According to r2SCAN, Al3P2As (Imm2) has a formation energy of -0.71 eV/atom.
At the MACE-MPA-0 (machine-learned potential) level, Zr5Zn (P-62m) shows an elastic constant C44 of 39.52 GPa, a Poisson's ratio (Hill average) of 0.343, a longitudinal speed of sound in a polycrystal of 4.535 km/s, a transverse speed of sound in a polycrystal of 2.218 km/s and an elastic Debye temperature of 265.6 K.
According to r2SCAN, RaSnF6 (R-3) (at 6 GPa) (remark: without LO-TO splitting) has a highest zone-center phonon frequency of 590 cm-1.
At the r2SCAN level, Na2YSbTe4 (P2/m) shows a hole mass (harmonic mean over directions) of 0.326 m_e.
According to LDA, In3N2P (P3m1) (+1% uniaxial strain along [11-20]) has a density of states within about 0.4 eV of the Fermi level of 0.073 states/eV per atom.
At the HSE06 level, RbAlAsH (P3m1) shows a theoretical smallest direct gap of 2.857 eV.
At the r2SCAN level, c-boron nitride (+0.8% biaxial strain in the (110) plane) shows a volume of 6.0 Å³/atom. Measurements on unstrained BN (F-43m) find a volume of 5.91 Å³/atom (diffraction).
According to PET-OMat-S (machine-learned potential), ordered Sn0.25Ge0.125Si0.625 (R3m) has a bulk modulus of 64 GPa.
At the AM05 level, ordered ScZr0.5Ti0.5Ag4 (I4/mmm) (remark: doubtful: it includes the strain energy of another functional's geometry) shows a formation energy of -0.18 eV/atom.
At the HSE06 level, diiron carbide (Fe2C) (I4/mcm) shows a density of states within about 0.2 eV of the Fermi level of 0.265 states/eV per atom, a spin polarisation near the Fermi level of -18.42 % and a largest spin moment on one atom of 3.050 μB.
At the HSE06 level, TlZnRhI6 (P312) (on the lattice of TlCdRhI6) shows a theoretical band gap of 1.95 eV.
At the MACE-MPA-0 (machine-learned potential) level, K2GeMoN4 (I-4) (remark: without LO-TO splitting) shows a highest zone-center phonon frequency of 873 cm-1.
At the PET-OMat-S (machine-learned potential) level, TiRu4Zn2Ge (P4/mmm) (remark: without LO-TO splitting) shows a highest zone-center phonon frequency of 256 cm-1.
At the HSE06 level, Mg5Cu3 (Cmmm) (on the lattice of Mg5Au3) shows a density of states within about 0.2 eV of the Fermi level of 0.296 states/eV per atom.
According to HSE06, BaCu2 (P6/mmm) (remark: without LO-TO splitting) has a highest zone-center phonon frequency of 134 cm-1.
According to r2SCAN, Zr5Al (Cmmm) has a formation energy of -0.18 eV/atom.
According to HSE06, TiNb2Si2C5 (R3m) has a density of states within about 0.2 eV of the Fermi level of 0.280 states/eV per atom.
According to HSE06, Cs2KInBr4 (P2/m) (at 3 GPa) has a theoretical band gap of 3.50 eV.
According to r2SCAN+D3(BJ), Ga2AlTe3 (C2/m) (+2.4% uniaxial strain along [010], other dimensions held) has a mean distance to the nearest neighbour of 2.558 Å, a shortest distance from Al to its first shell of neighbours of 2.465 Å and a longest distance from Al to its first shell of neighbours of 2.670 Å.
At the HSE06 level, Z-phase TaCrN shows a density of states within about 0.2 eV of the Fermi level of 0.282 states/eV per atom, a shear modulus (Hill average) of 211.1 GPa, a Young's modulus (Hill average) of 523.0 GPa, an elastic constant C11 of 685.7 GPa, an elastic constant C12 of 259.8 GPa and an elastic constant C13 of 147.8 GPa.
According to r2SCAN, Rh2SnPb3 (Pn-3m) has a density of 11.16 g/cm³, a mean distance to the nearest neighbour of 2.838 Å, a lattice constant a of 6.554 Å, a mean distance from Sn to its 4 nearest neighbours of 2.838 Å and a mean distance from Pb to its 4 nearest neighbours of 2.838 Å.
At the r2SCAN+rVV10 level, InAuCu2Sn8 (I4/mmm) shows a volume of 24.6 Å³/atom.
According to LDA, Mg2HgZnSe4 (I-42m) has a volume of 25.0 Å³/atom.
At the HSE06+D3(BJ) level, Re2MoS5Te (Cm) (remark: doubtful: the cell and its end members may not have kept one structure) shows an energy of mixing from Mo3S5Te and Re3S5Te in the Cm structure of -1.520 meV/atom.